DFT results

monoclinic silver cadmium indium selenide AgCdInSe$_3$ in Cm, monoclinic / HISS+SOC / computed E$_g$ (direct): 1.077 eV
CoGe2 in Pnnm / PET-OMat-S (machine-learned potential) / cell volume per atom: 15.4 Å3/atom
rhombohedral TiMg$_2$GeO$_6$ in R3, rhombohedral / AM05 / formation energy per atom: -2.62 eV atom⁻¹
hexagonal Fe-Pd compound FePd$_5$ in P$\bar{6}$2m, hexagonal / EAM (force field) / frequency of the lowest Γ-point optical mode (negative values denote imaginary frequencies): 90.22 cm-1
tetragonal Hf-Ti-Zn-In compound HfTiZnIn in P4mm, tetragonal, (001)-plane biaxial strain: +2.4% / HSE / frequency of the lowest Γ-point optical mode (negative values denote imaginary frequencies): 101.3 cm-1
rhombohedral ordered SnS$_{0.2}$Te$_{0.8}$ in R$\bar{3}$m, rhombohedral / r²SCAN / formation energy per atom: -0.28 eV atom⁻¹
rhombohedral SiSTe in R$\bar{3}$m, rhombohedral, +1.5% biaxial strain in (0001), no Poisson relaxation / HSE06+D3(BJ) / DOS near E$_F$ (about ±0.2 eV): 0.249 states/eV per atom
cubic yttrium aluminum tin carbide Y$_6$AlSnC$_2$ in Fm$\bar{3}$m, cubic / MACE-MPA-0 (machine-learned potential) / K$_0$: 80 GPa
Cs2TeO4 in I4/mmm / r²SCAN / theoretical density: 5.947 g/cm3 / average nearest-neighbor distance: 2.209 Å / unit-cell parameter a: 4.052 Å / lattice parameter c: 15.56 Å / ⟨d$_{NN}$⟩ (Cs site, 9-fold coordination): 3.109 Å
CdZn2Se3 in Imm2, at 2 GPa / r²SCAN / unit-cell parameter a: 4.049 Å / cell length b: 12.21 Å / lattice parameter c: 5.787 Å / theoretical density: 5.572 g/cm3 / average nearest-neighbor distance: 2.459 Å / shortest Se–X distance (X in the first shell): 2.426 Å
double perovskite Ba2YSbO6 in Fm-3m / GGA-PBEsol / formation energy per atom: -2.77 eV atom⁻¹
Ba3As2P4N8O6 in P-1, +2.4% uniaxial strain along [001] / TM / cell volume per atom: 13.7 Å3/atom
MgHgZn2Se4 in P3m1, on the lattice of MgHgZn2S4 / HSE / computed electronic band gap: 1.76 eV
LaYSc2Au4Ga4 in C2/m / DFT-LDA / DOS near E$_F$ (about ±0.4 eV): 0.565 states/eV per atom
tetragonal CuLiAuPSe$_4$ in I$\bar{4}$, tetragonal, uniaxially strained by +1.5% along [001], zero transverse strain / r²SCAN (remark: without LO-TO splitting) / highest optical phonon frequency at Γ: 379 cm-1
PtSSe in P-3m1 / vdW-DF3-opt2 / DOS near E$_F$ (about ±0.2 eV): 0.141 states/eV per atom
tetragonal CdRb$_2$F$_2$I$_2$ in I4/mmm, tetragonal, (001)-plane biaxial strain: -0.5% / GGA-PBEsol (remark: without LO-TO splitting) / highest optical phonon frequency at Γ: 211 cm-1
hexagonal La-Ru compound LaRu in P6$_3$/mmc, hexagonal / WC / average Fermi velocity: 5.731 10⁵ m/s
monoclinic SnZnLi$_2$S$_2$Se$_2$ in C2, monoclinic / DFT-LDA (remark: doubtful: it includes the strain energy of another functional's geometry) / formation energy per atom: -0.87 eV atom⁻¹
hexagonal Ru-Al compound Ru$_5$Al in P$\bar{6}$2m, hexagonal / r²SCAN / ρ(300 K): 66.5 μΩ-cm
Rh3PtGa2 in P2/m / HSE (remark: without LO-TO splitting) / highest optical phonon frequency at Γ: 248 cm-1
trigonal Nb$_2$ZrSi$_2$C$_5$ in P3m1, trigonal / GGA-PBEsol / cell volume per atom: 12.9 Å3/atom
Li$_2$RbAs in R$\bar{3}$m / MN15-L / computed E$_g$ (direct): 0.518 eV
Ba1 Mo1 O6 P1 in P312 / GGA-PBEsol (remark: not the ground state) / K$_0$: 115 GPa
rhombohedral barium cadmium oxide BaCdO$_2$ in R$\bar{3}$m, rhombohedral / vdW-DF-cx / computed electronic band gap: 1.49 eV
tetragonal Nb-Pt compound Nb$_2$Pt in I4/mcm, tetragonal, (001)-plane biaxial strain: +1.6% / HSE (remark: without LO-TO splitting) / highest optical phonon frequency at Γ: 279 cm-1
rhombohedral GaAlSrB$_2$O$_7$ in R3, rhombohedral, (0001)-plane biaxial strain: -3% / HSE / frequency of the lowest Γ-point optical mode (negative values denote imaginary frequencies): -41.56 cm-1
cubic Mn-Pt-Sn compound Mn$_2$PtSn in F$\bar{4}$3m, cubic / HSE (remark: not the ground state) / computed electronic band gap: 0.00 eV
tetragonal copper zinc tin sulfide Cu$_2$ZnSnS$_4$ in I$\bar{4}$2m, tetragonal / r2SCAN0 / computed E$_g$ (direct): 2.028 eV
rhombohedral Al$_7$P$_3$As$_3$Sb in R3m, rhombohedral, lattice fixed to that of Ga$_7$P$_3$As$_3$Sb / HISS+SOC / computed E$_g$ (direct): 1.581 eV
rutile MgF$_2$ in P4$_2$/mnm, tetragonal, TiO2 (rutile) type input geometry / r2SCANh / computed E$_g$ (direct): 9.191 eV [expt.: band gap 12.0 eV]
trigonal magnesium zinc oxide MgZn$_2$O$_3$ in P3m1, trigonal, (0001)-plane biaxial strain: +3% / GGA-PBEsol / computed electronic band gap: 1.13 eV [expt.: MgZn2O3 (alloy, P63mc): band gap 3.99 eV (film, optical transmission)]